Calculated properties

B2CO (I-42d), at 10 GPa | HSE06 | theoretical band gap 4.25 eV
ordered SrS0.5Se0.5 (P4/mmm), -0.75% isotropic strain within the (110) plane | optB86b-vdW | theoretical band gap 2.22 eV
Rb2AsOF5 (I4mm), -1% biaxial strain in the (110) plane | r2SCAN | theoretical band gap 4.22 eV
MgSnN2 (I-42d), +1% uniaxial strain parallel to [100] | HSE06 | theoretical band gap 2.16 eV [experiment: unstrained MgSnN2 (alloy, Fm-3m): band gap 2.3 eV]
ordered LiInSe1.5Te0.5 (C2), lattice fixed to that of Li2Ga2Se3Te | DD-PBE0 | theoretical band gap 2.70 eV
PtSn2S5Se (P3m1) | HISS | theoretical band gap 1.06 eV
CsRbCaBr4 (I4mm) | HSE06 | theoretical band gap 5.39 eV
Ti2PtS2Se4 (P3m1), lattice fixed to that of Sn2PtS2Se4 | HSE06 (remark: doubtful) | theoretical band gap 0.27 eV